Computed values

MgGaAlTe<sub>2</sub>Se<sub>2</sub> (space group P1) by r2SCAN+rVV10 => cell volume per atom 28.5 Å3/atom
HfTi<sub>2</sub> (space group Cmcm) by r²SCAN => cell volume per atom 19.0 Å3/atom
Sc<sub>2</sub>Fe<sub>6</sub>Ge<sub>3</sub> (space group P-62m) by r²SCAN => cell volume per atom 14.9 Å3/atom
BaPtAl<sub>9</sub> (space group P6<sub>3</sub>/mmc) by r²SCAN => cell volume per atom 19.2 Å3/atom
BaSn (space group I4<sub>1</sub>/amd) by r²SCAN => cell volume per atom 40.2 Å3/atom [experiment: BaSn (Cmcm): volume = 38.53 Å³/atom (diffraction)]
Ca<sub>2</sub>Pd<sub>5</sub>Pt<sub>5</sub> (space group Pmmm) by r²SCAN => cell volume per atom 18.0 Å3/atom
HfTiZn6 (space group P-6m2) by r²SCAN => cell volume per atom 15.1 Å3/atom
KSmIn<sub>2</sub>Br<sub>6</sub> (space group R3) by r2SCAN+rVV10 => cell volume per atom 36.5 Å3/atom
YTiNi<sub>2</sub> (space group P4/mmm) by r²SCAN => cell volume per atom 16.0 Å3/atom
Sc4V2Ge3C3 (space group C2/c) by r²SCAN => cell volume per atom 14.6 Å3/atom
BaFe(SO4)2 (space group P-1) by r2SCAN+U => cell volume per atom 13.7 Å3/atom
Nd<sub>3</sub>Mn<sub>4</sub>Sn<sub>4</sub> (space group Immm) by r²SCAN => cell volume per atom 23.8 Å3/atom
Y<sub>4</sub>O<sub>4</sub>S<sub>3</sub> (space group Amm2) by r²SCAN => cell volume per atom 16.9 Å3/atom
Sc6PdGa3 (space group P21/m) by r²SCAN => cell volume per atom 19.6 Å3/atom
La<sub>4</sub>Sb<sub>2</sub>AsSe (space group P2/m) by r2SCAN+rVV10 => cell volume per atom 31.7 Å3/atom
Li6VAt8 (space group Fm-3m) by r2SCAN+rVV10 => cell volume per atom 30.6 Å3/atom